Computed values

With HSE06, we obtain for Li2MgSn6B16N16Se14 (space group P3) a theoretical band gap of 1.52 eV.
With r2SCAN, we obtain for K3AuO2 (space group C2/c) a volume of 22.9 Å³ per atom.
With r2SCAN+U, we obtain for Zn4Fe2O7 (space group P2/m) a bulk modulus of 58 GPa.
Calculations on TlAc3O6 (space group R-3) with HSE06 yield a theoretical band gap of 3.16 eV.
Calculations on InCrO3 (space group R-3) with r2SCAN yield a largest atomic moment of 2.44 μB, a magnetisation of 0.00 T and a lead of parallel spins over the best other order of -2 meV per magnetic atom. Measurements on InCrO3 (Pnma) find an ordered moment of 2.5 μB (for Cr, at 1.5 K, by neutron diffraction, on a polycrystal).
Calculations on AlSiCN (space group P3m1) with RPA on RPBE's orbitals, for r2SCAN's lowest face yield a surface energy by the RPA of 2.72 J/m².
Calculations on AgAu2Sc2InO6(100) surface (space group C2/m) with r2SCAN yield a surface energy of 0.80 J/m².
With r2SCAN, we obtain for NaPd3Ge2(101) surface (space group Imma) a surface energy of 1.05 J/m².